Computed values

K2Au2SnS4 (space group P-1) was studied in LDA, where its average volume per atom equals 24.8 A^3/atom. When it is measured, the volume is 26.85 Å³/atom (diffraction).